O5SSrZn [C2/c] was studied in HISS (remark: without LO-TO splitting), where its highest zone-center phonon equals 890 cm-1.
Within DFT-PBEsol, GeNb3C3Sn [Amm2] (remark: without LO-TO splitting) is found to have a highest zone-center phonon of 626 cm-1.
Ga5InSb6 [P3m1] was studied in DFT-r2SCAN (remark: without LO-TO splitting), where its highest zone-center phonon equals 221 cm-1.
GePb4Sn3 [Cm] was studied in DFT-r2SCAN (remark: without LO-TO splitting), where its highest zone-center phonon equals 185 cm-1.
AlB3GaN5 [R3m] was studied in SevenNet-l3i5 (machine-learned potential) (remark: without LO-TO splitting), where its highest zone-center phonon equals 1161 cm-1.
In2AlNAs2 [I-4m2] was studied in PET-OMat-S (machine-learned potential) (remark: without LO-TO splitting), where its highest zone-center phonon equals 405 cm-1.
As6GaIn5 [P31m] was studied in DFT-r2SCAN (remark: without LO-TO splitting), where its highest zone-center phonon equals 241 cm-1.
As2BiSc6Se3 [C2/m] was studied in DFT-PBEsol (remark: without LO-TO splitting), where its highest zone-center phonon equals 297 cm-1.
Within MACE-MPA-0 (machine-learned potential), Au4CaSrY2Zn4 [C2/m] (remark: without LO-TO splitting) is found to have a highest zone-center phonon of 161 cm-1.
Within SevenNet-l3i5 (machine-learned potential), In4Al2AsPSb4 [C2] (at 3 GPa) (remark: without LO-TO splitting) is found to have a highest zone-center phonon of 378 cm-1.
Fe3Si [Fm-3m] was studied in DFT-r2SCAN (remark: without LO-TO splitting), where its highest zone-center phonon equals 346 cm-1.
Mg2Se4TeZn3 [Imm2] (at 4 GPa) was studied in DFT-r2SCAN (remark: without LO-TO splitting), where its highest zone-center phonon equals 357 cm-1.
Co3TlAl2 [P4/mmm] (on the lattice of Co3GeAl2) was studied in DFT-PBEsol (remark: without LO-TO splitting), where its highest zone-center phonon equals 456 cm-1.
BeMg2Te5Zn2 [R3m] was studied in DFT-PBEsol (remark: without LO-TO splitting), where its highest zone-center phonon equals 469 cm-1.
Within DFT (LDA), AlBNAs [Pmm2] (remark: without LO-TO splitting) is found to have a highest zone-center phonon of 891 cm-1.
Within DFT-PBEsol, Cd4SbAsCl2 [I-4] (remark: without LO-TO splitting) is found to have a highest zone-center phonon of 231 cm-1.
In experiments on unstrained F5W (C2/m), the highest zone-centre phonon is 751 cm⁻¹ (powder, 295 K, ATR infrared spectroscopy). Within r2SCAN+rVV10, F5W [C2/c] ((001) biaxial strain, ε = +2.4%) (remark: without LO-TO splitting) is found to have a highest zone-center phonon of 727 cm-1.
Within DFT-r2SCAN, AlC2F4Lu3 [Cm] (remark: without LO-TO splitting) is found to have a highest zone-center phonon of 672 cm-1.
Cu2MoNi [P4/mmm] was studied in DFT-HSE06 (remark: doubtful: a missing or small moment may come from starting with too little spin, or none; without LO-TO splitting), where its highest zone-center phonon equals 244 cm-1.
Mo4Nb3Ru [P4/mmm] was studied in MACE-MPA-0 (machine-learned potential) (remark: without LO-TO splitting), where its highest zone-center phonon equals 247 cm-1.
Within DFT-PBEsol, chalcopyrite CdSb2Sn ((100) biaxial strain, ε = +1.2%) (remark: without LO-TO splitting) is found to have a highest zone-center phonon of 175 cm-1.
Within DFT-r2SCAN, InScSe3Zn [Cmcm] (remark: without LO-TO splitting) is found to have a highest zone-center phonon of 262 cm-1.
PtRb2Se2 [Immm] ((100) biaxial strain, ε = +1.2%) was studied in DFT-r2SCAN (remark: without LO-TO splitting), where its highest zone-center phonon equals 210 cm-1.
Within DFT-HSE06, Au2Ba2Sn [Immm] ((100) biaxial strain, ε = -1.5%) (remark: without LO-TO splitting) is found to have a highest zone-center phonon of 109 cm-1.
Within DFT-HSE06, MgPd2Pt [P4/mmm] ((001) biaxial strain, ε = -2%) (remark: without LO-TO splitting) is found to have a highest zone-center phonon of 264 cm-1.
Within DFT-PBEsol, Cd2Ni3W [P4/mmm] (remark: without LO-TO splitting) is found to have a highest zone-center phonon of 239 cm-1.
Within DFT-PBEsol, MgO2Zn [P-3m1] (uniaxial [0001] strain of +1%) (remark: without LO-TO splitting) is found to have a highest zone-center phonon of 643 cm-1.
V2AlC MAX phase [P63/mmc] (+3% uniaxial strain along [1-100]) was studied in DFT-HSE06 (remark: without LO-TO splitting), where its highest zone-center phonon equals 719 cm-1.
Within DFT-r2SCAN, hexagonal BaBr2 [P-62m] (uniaxial [1-100] strain of +1.5%) (remark: without LO-TO splitting) is found to have a highest zone-center phonon of 138 cm-1.
Within DFT-PBEsol, B4InN5 [Imm2] (at 1.5 GPa) (remark: without LO-TO splitting) is found to have a highest zone-center phonon of 1119 cm-1.
NiYZn4 [R3m] was studied in SevenNet-l3i5 (machine-learned potential) (remark: without LO-TO splitting), where its highest zone-center phonon equals 282 cm-1.
Cd3HgS2Te2 [P3m1] (+2% uniaxial deformation along [0001], cell otherwise fixed) was studied in DFT-PBEsol (remark: without LO-TO splitting), where its highest zone-center phonon equals 265 cm-1.